| crystal | space group | system | functional | remark | result | expt. |
|---|---|---|---|---|---|---|
| Bi₂AsSe₂ | No. 12 | - | SevenNet-l3i5 (machine-learned potential) | - | G_H 8.47 GPa; Young's modulus (Voigt–Reuss–Hill average) 22.12 GPa; largest normal-mode wavenumber at the simulation cell's Brillouin-zone center 218.9 cm-1; polycrystalline Poisson's ratio ν (Hill average) 0.305; polycrystalline longitudinal sound velocity 2.034 km/s; transverse sound velocity v_t of the polycrystalline aggregate 1.076 km/s | - |
| In₃Al₂AsSb₄ | No. 160 | - | GGA-PBEsol | - | minimum optical phonon frequency ω_min at the Γ point (imaginary modes negative) 27.44 cm-1 | - |
| Co₂AlGa₂ | No. 164 | - | PET-OMat-S (machine-learned potential) | - | E_form -0.32 eV/atom | - |
| InAlTe₃ | No. 155 | - | GGA-PBEsol | - | D(E) averaged from about 0.2 eV below to about 0.2 eV above E_F 0.094 states/eV per atom; G_H 15.30 GPa; Young's modulus (Voigt–Reuss–Hill average) 41.88 GPa; stiffness matrix element C11 80.37 GPa; stiffness matrix element C12 48.65 GPa; stiffness matrix element C13 34.61 GPa | - |
| CuAu-I ordered InGaAs2 | P-4m2 | - | LDA (VWN) | - | calculated E_gap 0.00 eV | Ga0.5In0.5As (alloy, F-43m): band gap = 0.81 eV |
| NbRu₂Cu | No. 225 | - | AM05+SOC | - | calculated E_gap 0.00 eV | - |
| orthorhombic perovskite barium titanium oxide | - | - | rigid-ion Morse (force field) | doubtful | V/N 12.8 Å³ per atom | volume = 12.87 Å³/atom (diffraction) |
| Sr₃PbSe₄ | No. 123 | (001)-plane biaxial strain: +0.5% | GGA-PBEsol | - | minimum optical phonon frequency ω_min at the Γ point (imaginary modes negative) 33.22 cm-1 | - |
| CsAlSi | No. 194 | - | GGA-PBEsol | - | E_form 0.00 eV/atom | - |
| zinc-blende ZnSe | - | pressure: 2 GPa | r²SCAN+D3(BJ) | without LO-TO splitting | ω_max(Γ) 220 cm-1 | ZnSe (zinc blende, F-43m) at ambient pressure: highest zone-centre phonon = 205 cm⁻¹ (powder, 300 K, Raman scattering) |
| CaY2InO | P4/mmm | - | OFR2 | - | D(E) averaged from about 0.2 eV below to about 0.2 eV above E_F 0.422 states/eV per atom | - |
| BaCu₂O₂ | No. 141 | +1.5% [100]/[001] shear strain | PET-OMat-S (machine-learned potential) | - | E(ε) − E(0) 0.159 meV atom⁻¹; shear stress component 0.227 GPa | - |
| K₂CdSiSe₄ | No. 121 | - | GGA-PBEsol | without LO-TO splitting | ω_max(Γ) 425 cm-1 | - |
| GeSi₂ | No. 119 | -3% biaxial strain in (001), no Poisson relaxation | PET-MAD-S 1.6 (machine-learned potential) | - | E(ε) − E(0) 23.83 meV atom⁻¹; average in-plane normal stress (+ tensile, − compressive) -6.506 GPa | - |
| SnGe5 | Imm2 | +4.5% biaxial strain in the (010) plane, other dimensions held | LDA | - | calculated E_gap 0.00 eV | - |
| ordered GaAs₀.₅Sb₀.₅ | No. 156 | pressure: 2 GPa | HSE | - | calculated minimum direct band gap 0.264 eV | GaAs0.5Sb0.5 (alloy, F-43m) at ambient pressure: band gap = 0.81 eV |
| ordered Ta₀.₂₅Nb₀.₇₅Mo | No. 47 | - | r²SCAN | - | lattice parameter a 3.218 Å; length of lattice vector b 4.551 Å; cell parameter along the c axis 9.101 Å; crystal density 10.51 g/cm^3; average distance from each atom to its closest neighbor 2.783 Å | - |
| CaTi₂Ir₂ | No. 139 | pressure: 7.5 GPa | optB88-vdW | - | D(E) averaged from about 0.2 eV below to about 0.2 eV above E_F 0.805 states/eV per atom | - |
| 2H-elemental silver | - | (112̄0)-plane biaxial strain: -2% | HSEsol | - | V/N 16.6 Å³ per atom | unstrained Ag (P63/mmc): volume = 17.81 Å³/atom (diffraction) |
| Sc₂ZrAl₆ | No. 191 | - | PET-OMat-S (machine-learned potential) | - | V/N 18.3 Å³ per atom | - |
| TiVSi2 | Pmc21 | - | TPSS | - | V/N 13.7 Å³ per atom | - |
| Rb₂Mg₃GeP₄ | No. 21 | - | r²SCAN | - | average electronic part of the relative permittivity 5.848; directionally averaged long-wavelength refractive index 2.418 | - |
| Rb2GaF5 | P4/mmm | on the lattice of K2GaF5 | r²SCAN | - | total (electronic + ionic) dielectric constant 4.6 | - |
| InFeF₆ | No. 2 | [112̄0] axis strained uniaxially by -0.5% | r²SCAN | - | calculated E_gap 2.73 eV | - |